Computed values

Q: What does rVV10 give for D024 TiPd3 (P63/mmc)?
A: The V/N is 15 Å³/atom.
Measurements on TiPd3 (Pm-3m) find a volume of 13.94 Å³/atom (diffraction).

Task: estimate the optB88-vdW result for celestine (SrSO4) (Pnma).
Answer: V/N 13 Å³/atom
As measured, it has a volume of 12.79 Å³/atom (diffraction).